DFT results

## LiF (space group Fm-3m)
PET-MAD, Reuss's bound at 300 K, on a structure that the potential relaxed and DFT didn't results
bulk modulus: 60 GPa
expt.: bulk modulus 65 GPa

## AgBiP2S6 (space group P-1)
B3LYP results
remark: it relaxed far from the starting structure
E_form: -0.29 eV atom⁻¹

## L12 FeNi3 (space group Pm-3m)
optB86b-vdW results
second-order elastic constant C33: 297 GPa
second-order elastic constant C44: 137 GPa
second-order elastic constant C66: 137 GPa
expt.: C44 124 GPa (298 K)

## Fe4O5 (space group Cmcm)
optB88-vdW results
volume per atom: 9.8 Å³/atom
expt.: volume 9.94 Å³/atom (diffraction)

## zircon gadolinium vanadate
BLYP results
bulk modulus: 113 GPa
expt.: bulk modulus 114.6 GPa (powder, ultrasonic measurements)

## Zn2Mo3O8 (space group P63mc)
PBE0 results
volume per atom: 10.9 Å³/atom
expt.: volume 11.03 Å³/atom (293 K, diffraction)

## AlO(OH) (aluminum oxyhydroxide) (space group Pmn2_1)
HSE06 hybrid DFT results
calculated E_g: 7.88 eV

## alpha-sodium iridate
r2SCAN+D3 results
remark: without LO-TO splitting
highest phonon wavenumber at q = 0 (without LO–TO splitting): 580 cm^-1

## potassium blue bronze (K3Mo10O30)
r2SCAN+D3 results
lattice constant a: 18.203 angstrom
lattice parameter b: 7.521 angstrom
cell parameter along the c axis: 9.879 angstrom
∠(a, c): 117.92 degrees

## alpha-SnO (space group P4/nmm)
r2SCANh results
calculated direct band gap: 2.87 eV
expt.: smallest direct gap 2.5 eV

## alpha-NbO2 (space group I41/a)
r2SCANh results
lattice constant a: 13.714 angstrom
cell parameter along the c axis: 5.958 angstrom
expt.: a = 13.7, c = 5.99 Å (powder neutron diffraction)

## P-phase sodium niobate (space group Pbcm)
BEEF-vdW results
lattice constant a: 5.600 angstrom
lattice parameter b: 5.665 angstrom
cell parameter along the c axis: 15.666 angstrom
expt.: a = 3.915 Å (perovskite, on the paper's own axes)